DFT results

| Compound | Space group | System | Theory | Remark | Result | measured |
|---|---|---|---|---|---|---|
| LaSc2S4Cl | P4/mmm | - | PBE | - | softest optical mode frequency at q = 0 (negative if unstable) 40.34 cm^-1 | - |
| PbCl2 | - | sheet, in-plane strain: +3%, biaxial | HSE06 | - | computed direct gap E_g,dir 4.805 eV | - |
| C40 NbSi2 | P6_222 | - | PBEsol | - | bulk modulus 188 GPa | bulk modulus = 191.5 GPa (single crystal, resonant ultrasound spectroscopy) |
| TaTiCSn | Pmm2 | pressurized to 10 GPa | PBE | - | mean atomic volume 17 Å3/atom | - |
| Pb6S5Se | P-3m1 | - | LDA | - | formation energy per atom -0.6 eV/atom | - |
| InBP2 | P-4m2 | - | PBE | - | arithmetic mean of the Voigt and Reuss shear moduli 54.85 GPa; Hill-averaged Young's modulus 137.4 GPa; elastic constant C11 169.1 GPa; elastic constant C12 32.48 GPa; elastic constant C13 61.57 GPa | - |
| Cd5Zn2SSe6 | R3m | biaxially strained by +1.5% in the (10-10) plane | PBE | - | electron effective mass 0.08 m₀ | - |
| YNi2Si2 | I4/mmm | +1.6% strain applied along the [100] axis | PBE | - | computed bandgap 0.0 eV | - |
| La3AlB | Pm-3m | - | PET-OMat-S (machine-learned potential) | without LO-TO splitting | maximum zone-center phonon frequency (no LO-TO splitting) 180 cm^-1 | - |
| Ni3SO6 | R3 | - | PBEsol | not the ground state | bulk modulus 170 GPa | - |
| LaFeO3 | R-3c | - | PBEsol | - | ρ 7.204 g cm⁻³; mean distance to the closest neighbouring atom 2.035 Å; lattice parameter a 5.442 Å; length of lattice vector c 13.09 Å; ⟨d_NN⟩ (La site, 6-fold coordination) 2.576 Å | LaFeO3 (orthorhombic perovskite, Pbnm, Pnma): density = 6.705 g/cm³ (powder, XRD Rietveld refinement) |
| Au3Ag2Sn | C2/m | biaxially strained by -1.2% in the (001) plane | LDA | - | electronic DOS in a window of about ±0.2 eV centered on the Fermi energy 0.210 states/eV per atom; direction-averaged in-plane stress σ_ip (positive for tension) -3.147 GPa | - |
| FeSb2 | Pnnm | - | SCAN | doubtful: it includes the strain energy of another functional's geometry | formation energy per atom 0.1 eV/atom | formation enthalpy = -15.1 kJ/mol, or -0.0522 eV/atom (298 K) |
| RbCuMnN2 | P-4m2 | - | WC | - | net spin moment 0.6 μ_B/atom | - |
| SnCdS2 | P4/mmm | - | MS2 | doubtful: it includes the strain energy of another functional's geometry | formation energy per atom -0.5 eV/atom | - |
| GaAl2As3 | I-4m2 | +1% strain applied along the [001] axis | PBEsol | - | electron effective mass 0.09 m₀ | - |
| ordered GaP0.5As0.5 | P3m1 | - | GFN1-xTB (tight binding) | - | arithmetic mean of the Voigt and Reuss shear moduli 34.14 GPa; Hill-averaged Young's modulus 86.79 GPa; elastic constant C11 113.1 GPa; elastic constant C12 44.75 GPa; elastic constant C13 29.96 GPa; elastic constant C33 132.9 GPa | - |
| AlIn2GaO6 | R3 | - | PBE | - | arithmetic mean of the Voigt and Reuss shear moduli 76.18 GPa; Hill-averaged Young's modulus 200.0 GPa; elastic constant C11 313.4 GPa; elastic constant C12 153.2 GPa; elastic constant C13 106.6 GPa | - |
| CdVO3 | P4mm | - | SCAN | doubtful: it includes the strain energy of another functional's geometry | formation energy per atom -2.0 eV/atom | - |
| W2MoN3 | P3m1 | - | PET-MAD-S 1.6 (machine-learned potential) | - | softest optical mode frequency at q = 0 (negative if unstable) 30.29 cm^-1 | - |
| ordered FeS0.25Te0.75 | Pmm2 | (100) in-plane biaxial strain of +2%, no out-of-plane cell relaxation | r2SCAN | - | net spin moment 1.3 μ_B/atom | - |
| Bi5AsSe4Te5 | P3m1 | - | PBE+D3(BJ) | - | mean atomic volume 30 Å3/atom | - |
| hematite (Fe2O3) | - | biaxially strained by +4.5% in the (0001) plane | LDA+U | doubtful: the run may have ended in a false, metastable or unconverged electronic or spin state | max. atomic spin moment m_s 4.127 Bohr magnetons | unstrained Fe2O3 (α, R-3c): ordered moment = 4.9 μB (for Fe) |
| Fe9CoPtPd | Pm | +1.6% strain along [001], no Poisson relaxation | PBEsol | - | computed bandgap 0.0 eV | - |